DFT results

crystal	symmetry	case	theory	remark	result	measured
PNO	Cc, #9	-	r²SCAN	-	isotropic aggregate V_S 4.656 km/s; Debye temperature Θ_D from the average sound velocity 654.4 K	-
ZrScCu	P4/nmm, #129	-	SevenNet-l3i5 (machine-learned potential)	-	lowest ω_opt(Γ) (< 0 if imaginary) 75.64 1/cm	-
Ni₂P (dinickel phosphide)	I4/mcm, #140	-	GGA-PBEsol	-	D(E) averaged from about 0.2 eV below to about 0.2 eV above E_F 0.658 states/eV per atom	-
MgIn2S4	P63mc	+0.5% uniaxial strain along [1-100]	SevenNet-l3i5+D3(BJ) (machine-learned potential)	-	V/N 23 Å^3/atom	unstrained MgIn2S4 (Fd-3m): volume 21.80 Å³/atom (diffraction)
BaSrLaTaO₆	Cm, #8	-	HSE	doubtful	directional harmonic mean hole mass ⟨1/m_h*⟩⁻¹ 2.980 mₑ	-
1T-TiSeS	-	-	HSE	doubtful	computed smallest direct gap 0.792 eV	-
FeCo₃Pd	P1̄, #2	ε_[010] = +1.5%, uniaxial	r²SCAN	-	D(E) averaged from about 0.4 eV below to about 0.4 eV above E_F 0.793 states/eV per atom; spin polarization P close to the Fermi level -68.70 %; highest spin magnetic moment among all atomic sites 2.973 μB	-
CaHfPb₂O₆	P4mm, #99	-	r²SCAN	-	V/N 15 Å^3/atom	-
Hf5Ir4Co	P4/mmm	-	GGA-PBEsol	not the ground state	mass density 16.99 g/cm3; average nearest-neighbor distance 2.792 Å; a 3.300 Å; lattice constant c 15.44 Å; average first-shell bond length around the Ir site 2.920 Å	-
SrS (strontium monosulfide)	Pm3̄m, #221	1.5 GPa	r²SCAN	-	computed energy gap 2.2 eV	SrS (Fm-3m) at ambient pressure: band gap 4.32 eV (an indirect gap, at an unstated temperature)
CoCu₂AuIn₂	P4̄m2, #115	-	GGA-PBEsol	-	ΔE_f 0.1 eV atom⁻¹	-
TiCr₂	Fd3̄m, #227	-	HSEsol	-	computed energy gap 0.0 eV	-
Ce₂GaAl₄Si	Amm2, #38	-	r²SCAN	-	computed energy gap 0.0 eV	-
TiWAl₁₀	P312, #149	-	optB86b-vdW+SOC	-	D(E) averaged from about 0.4 eV below to about 0.4 eV above E_F 0.495 states/eV per atom; highest spin magnetic moment among all atomic sites 0.323 μB; largest magnitude of the atomic orbital moment μ_L 0.009 μB	-
La6TiNbBi10	P-31m	-	TM	-	D(E) averaged from about 0.4 eV below to about 0.4 eV above E_F 0.580 states/eV per atom	-
Pd₂AuMg	P4₂/mmc, #131	ε_[110] = +1.5%, uniaxial	r²SCAN	-	mean transverse normal strain -0.475 %	-
Ca₂OsBiO₆	R3̄, #148	-3% (0001) biaxial strain, out-of-plane dimension fixed	HSE12	doubtful: the result may have an error that comes from the set-up or the analysis	median ħω of optical transitions 7.628 eV	-
RuIr₂Co	Pmmm, #47	parallel spin alignment	PBEsol+SOC	-	computed energy gap 0.0 eV	-
Co₄Ni	Immm, #71	(100) in-plane biaxial strain of -0.8%	GGA-PBEsol	-	D(E) averaged from about 0.2 eV below to about 0.2 eV above E_F 1.089 states/eV per atom; spin polarization P close to the Fermi level -72.36 %; highest spin magnetic moment among all atomic sites 1.613 μB; elastic strain energy 2.034 meV per atom; average in-plane stress (σ_xx + σ_yy)/2 (tensile > 0) -3.877 GPa	-
GaTaO₄ (gallium orthotantalate)	P1, #1	-	PET-MAD-S 1.6+D3(BJ) (machine-learned potential)	-	bulk modulus B 175 GPa	-
PbCu₂SiTe₄	I222, #23	in the unit cell of BaCu₂SiTe₄	r²SCAN	-	average nearest-neighbor distance 2.625 Å; ⟨d_NN⟩ (Pb site, 8-fold coordination) 3.616 Å	-
PtAg₃	I4/mmm, #139	-	GGA-PBEsol	-	Debye temperature Θ_D from the average sound velocity 240.7 K	-
Al4GaN4As	I-4m2	+3% uniaxial strain along [001]	GGA-PBEsol	-	D(E) averaged from about 0.2 eV below to about 0.2 eV above E_F 0.143 states/eV per atom; elastic strain energy 3.681 meV per atom; uniaxial stress σ (positive in tension) 3.237 GPa	-
zinc aluminate spinel	Fd3̄m, #227	(111) in-plane biaxial strain of +3.6%	G0W0+BSE	-	n(589 nm) with excitonic effects 1.811	unstrained ZnAl2O4 (spinel, Fd-3m): refractive index 1.805 (at 589 nm, artificial)